Computed values

PET-MAD-S 1.6 (machine-learned potential) predicts that monoclinic Al₄N₆ScY in Cm, #8 (+0.75% biaxial strain in the (001) plane) has a ΔE vs. the undeformed cell of 1.034 meV per atom and an average of the two in-plane principal stresses (tension taken as positive) of 2.121 GPa.
DFT-PBEsol gives monoclinic ordered Ta₀.₅Nb₀.₅Mo in C2/m, #12 a heat of formation of -0.09 eV/atom.
Measurements on unstrained NSc (rock salt, Fm-3m) find a band gap of 1.2 eV (ARPES). DFT-HSE06 gives hexagonal NSc in P6₃mc, #186 (on the lattice of InN) a calculated energy gap of 4.08 eV.
DFT (LDA) predicts that HfMoSe4 in P2/m (on the lattice of HfVSe4) has a DOS near E_F (about ±0.2 eV) of 0.639 states/eV per atom and a maximum local spin moment of 0.000 Bohr magnetons.
PET-MAD-S 1.6 (machine-learned potential) gives BAlP2 in P-4m2 a Voigt–Reuss–Hill shear modulus of 77.60 GPa, a Young's modulus (Voigt–Reuss–Hill average) of 185.8 GPa, an elastic modulus C11 of 205.1 GPa, an elastic modulus C12 of 21.98 GPa, an elastic modulus C13 of 60.40 GPa and an elastic modulus C33 of 233.8 GPa.
SevenNet-0+D3(BJ) (machine-learned potential) gives trigonal ordered MoSe₁.₅Te₀.₅ in P3m1, #156 (+0.5% uniaxial strain along [11-20]) a mean atomic volume of 21.2 Å^3/atom.
DFT-PBEsol predicts that Li3Hg in Fm-3m (+1.6% biaxial strain in the (110) plane) has a DOS near E_F (about ±0.2 eV) of 0.418 states/eV per atom, a Fermi-surface average of v_F of 7.916 10⁵ m/s, a ΔE vs. the undeformed cell of 1.130 meV per atom and an average of the two in-plane principal stresses (tension taken as positive) of 0.765 GPa.
DFT-PBEsol predicts that tetragonal MoO₁₂Re₂Te in P4mm, #99 has a heat of formation of -1.48 eV/atom.